Calculations on tetragonal Ta₂MoFe in No. 123 with GGA-PBEsol yield a formation energy of -0.16 eV per atom. With PET-OMat-S (machine-learned potential), we obtain for tetragonal TlAgS in No. 129 a volume of 24.6 Å³ per atom. Calculations on hexagonal bismuth selenide chloride (BiSeCl) in No. 186 with r2SCAN+D3(BJ) yield a formation energy of -0.78 eV per atom. With r²SCAN, we obtain for monoclinic ordered Cs₀.₅Rb₀.₅CuS₀.₅Se₀.₅ in No. 8 (2 + 2 superlattice) a formation energy of -0.87 eV per atom. With SG4, we obtain for trigonal SnPbMg₂Se₂Te₂ in No. 156 (2 + 2 superlattice) a hole mass (harmonic mean over directions) of 0.750 m_e. Calculations on monoclinic Cu₆TiIn in No. 11 (2 + 2 superlattice) with r²SCAN yield a formation energy of -0.05 eV per atom. Calculations on triclinic ordered Nb₂Se₁.₅S₁.₅ in No. 2 (2 + 2 superlattice) with HSE yield a formation energy of -1.12 eV per atom. Calculations on B11 TiAu in No. 129 with GGA-PBEsol yield a calculated band gap of 0.00 eV. Calculations on TaTe2 in P-6m2 with r2SCAN+D3(BJ)-ATM yield a density of states within about 0.4 eV of the Fermi level of 0.693 states/eV per atom. Calculations on hexagonal titanium(II) telluride (TiTe) in No. 187 with r2SCAN-L yield a volume of 21.4 Å³ per atom. Measurements on TiTe (P63/mmc) find a volume of 20.34 Å³/atom (diffraction). Calculations on tetragonal ordered NaSr₀.₅Ca₀.₅Sb in No. 115 (1 + 1 superlattice) with DFT-LDA yield a mean electron effective mass of 0.17 electron masses. Calculations on rhombohedral potassium metaniobate with HSE yield a volume of 13.0 Å³ per atom. Experiment gives KNbO3 (P4mm) a volume of 12.98 Å³/atom (diffraction).